Simulation summary

According to HISS, monoclinic W3Ge5As (C2, monoclinic) has a mean density of states in a window of roughly ±0.2 eV centred on E_F of 0.248 states/eV per atom. At the r2SCAN level, CsAgCdTe2 (I-4m2) shows a cell volume per atom of 34 A^3/atom. According to HSE06, MgCuZn (I4mm) (remark: doubtful: it includes the strain energy of another functional's geometry) has an E_form of -0.1 eV/atom. According to PBEsol, rhombohedral ScAuTe2 (R3m, rhombohedral) has an E_form of -0.7 eV/atom. At the MACE-MPA-0+D3(BJ) (machine-learned potential) level, orthorhombic Rb2NaAgTiS4 (C222, orthorhombic) shows an E_form of -1.2 eV/atom. According to r2SCAN+rVV10, 1T-MnSe2 (+2.25% biaxial strain in the (0001) plane, other dimensions held) (remark: without LO-TO splitting) has a highest Γ-point phonon frequency of 278 cm-1. At the r2SCAN level, orthorhombic Mo2CSi (Pmm2, orthorhombic) shows a mean density of states in a window of roughly ±0.2 eV centred on E_F of 0.478 states/eV per atom, a Fermi velocity averaged over the Fermi surface of 4.014 10⁵ m/s, a direction-averaged Drude plasma frequency of 4.359 eV and a direction-averaged resistivity scaling figure of merit (ρ_0λ) of 12.47 10⁻¹⁶ Ω m². At the r2SCAN level, monoclinic Ca2LaSe3 (C2/m, monoclinic) shows a cell volume per atom of 27 A^3/atom. At the HSE06 level, ZrAuAl (P-6m2) shows an elastic constant C33 of 198.3 GPa, an elastic constant C44 of 90.71 GPa, an ω_max(Γ) of the simulation cell of 335.3 cm-1, a Voigt-Reuss-Hill Poisson ratio ν_VRH of 0.251, a longitudinal wave speed c_L in a polycrystal of 5.112 km s⁻¹ and a transverse wave speed c_T in a polycrystalline solid of 2.948 km s⁻¹. Experimentally, unstrained RbMgCl3 (P63/mmc) has a volume of 25.54 Å³/atom (diffraction). According to r2SCAN+D4, cubic perovskite RbMgCl3 (+1% biaxial strain in the (110) plane) has a cell volume per atom of 25 A^3/atom. According to HSE06, tetragonal BaPtSnGe2 (I4mm, tetragonal) has a frequency of the lowest Γ-point optical mode (negative values denote imaginary frequencies) of 76.98 cm-1. According to HSE06, orthorhombic Mg2Cu3In (Cmmm, orthorhombic) has an E_form of -0.1 eV/atom. At the HISS level, Ba2Cu3S5 (Cmmm) (remark: doubtful: it relaxed to a cell whose proportions differ from the given one's by over 8%) shows a mean density of states in a window of roughly ±0.2 eV centred on E_F of 0.096 states/eV per atom. At the PBEsol level, tetragonal ZnTa2O6 (P42/mnm, tetragonal) (+1.5% uniaxial strain along [001]) (remark: without LO-TO splitting) shows a highest Γ-point phonon frequency of 874 cm-1. At the PBEsol level, monoclinic BeCdSe2 (Cm, monoclinic) (at 1.5 GPa) (remark: without LO-TO splitting) shows a highest Γ-point phonon frequency of 517 cm-1. According to r2SCAN, CaNi4O8 (R-3m) has a largest on-site spin moment of 1.686 Bohr magnetons. According to rSCAN, orthorhombic PbSbO2I (Cmcm, orthorhombic) has an E_form of -1.3 eV/atom. At the MS-PBEl level, cubic LiZrCu4 (F-43m, cubic) shows a mean density of states in a window of roughly ±0.2 eV centred on E_F of 0.567 states/eV per atom. According to AM05, trigonal CaAg2As2 (P-3m1, trigonal) (remark: doubtful: it includes the strain energy of another functional's geometry) has an E_form of -0.3 eV/atom. At the HSE06 level, tetragonal KMnSe2 (I-4m2, tetragonal) (remark: doubtful: it relaxed to a cell whose proportions differ from the given one's by over 8%; without LO-TO splitting) shows a highest Γ-point phonon frequency of 246 cm-1. At the r2SCAN level, orthorhombic MnCoNi4 (Pmm2, orthorhombic) (at 10 GPa) (remark: without LO-TO splitting) shows a highest Γ-point phonon frequency of 305 cm-1. According to r2SCAN, hexagonal TiP (P-6m2, hexagonal) has a net magnetic moment μ of 0.4 μB/atom. According to HISS+SOC, rhombohedral AuB4 (R-3m, rhombohedral) has a mean density of states in a window of roughly ±0.2 eV centred on E_F of 0.189 states/eV per atom. According to PBEsol, GaB2N2P (I-4m2) has a B_0 of 214 GPa. According to optB88-vdW, TeSe2 (C2/m) (+1% uniaxial strain along [001]) has a frequency of the lowest Γ-point optical mode (negative values denote imaginary frequencies) of -69.39 cm-1. At the LDA level, BaSr2S3 (P-3m1) shows an E_form of -2.3 eV/atom. According to r2SCAN, BeZn5SSe5 (Pm) (at 0.5 GPa) has a cell volume per atom of 21 A^3/atom. At the r2SCAN level, rhombohedral CaPbF6 (R-3, rhombohedral) (remark: without LO-TO splitting) shows a highest Γ-point phonon frequency of 551 cm-1. According to PBEsol, tetragonal copper nitroprusside (FeCuC5N6O) (-2.4% biaxial strain in the (001) plane) (remark: without LO-TO splitting) has a highest Γ-point phonon frequency of 2288 cm-1. According to optB88-vdW, rhombohedral SbAlF6 (R-3, rhombohedral) has a theoretical lowest direct band-gap energy E_dir of 4.769 eV. At the r2SCAN level, hexagonal Nb3Co2Ga3 (P-62m, hexagonal) shows an E_form of -0.3 eV/atom. According to PET-OMAD-S (machine-learned potential), tetragonal Mg3GeSe4 (I-42m, tetragonal) has an E_form of -0.9 eV/atom.